Computed values

crystal	symmetry	case	functional	remark	result	measured
NbAlBa<sub>2</sub>O<sub>6</sub>	Fm-3m	+2.4% uniaxial strain along [111]	r²SCAN	without LO-TO splitting	top zone-centre optical mode 745 1/cm	-
CrLiO<sub>2</sub>	Cmcm	-	PBEsol+U	-	net spin moment 0.00 μB per atom	-
In<sub>2</sub>BiSbTe<sub>6</sub>	Cm	-	HSE06+D3(BJ)	-	V/N 30.4 Å^3/atom	-
TiHf<sub>2</sub>C<sub>3</sub>	I4/mmm	-	PET-OMAD-S (machine-learned potential)	-	V/N 11.6 Å^3/atom	-
CoSiO<sub>3</sub>	Pmma	-	r²SCAN+rVV10	-	electron effective mass 2.12 m_e	-
YCo4Ga	F-43m	-	r²SCAN	without LO-TO splitting	top zone-centre optical mode 287 1/cm	-
Zn8SnGe3O16	Cm	-	MACE-MPA-0 (machine-learned potential)	-	V/N 11.3 Å^3/atom	-
Ga<sub>2</sub>B<sub>2</sub>AsBi<sub>3</sub>	C2	-	DFT-LDA	-	V/N 22.5 Å^3/atom	-
Zn<sub>2</sub>CsBO<sub>3</sub>Cl<sub>2</sub>	R32	-1.5% biaxial strain in the (0001) plane	GGA-PBEsol	-	strain-induced change in total energy 3.110 meV per atom; mean in-plane stress σ<sub>∥</sub> (positive = tensile) -1.453 GPa	-
MgO	R3m	-	SevenNet-l3i5 (machine-learned potential)	-	V/N 12.3 Å^3/atom	MgO (Fm-3m): volume = 9.31 Å³/atom (296 K, diffraction)
Al<sub>3</sub>GaN<sub>3</sub>P	Amm2	-	HSE	-	heat of formation -0.87 eV atom⁻¹	-
Zn<sub>2</sub>HgCd<sub>3</sub>Se<sub>6</sub>	P1	-	GGA-PBEsol	-	electron effective mass 0.04 m_e	-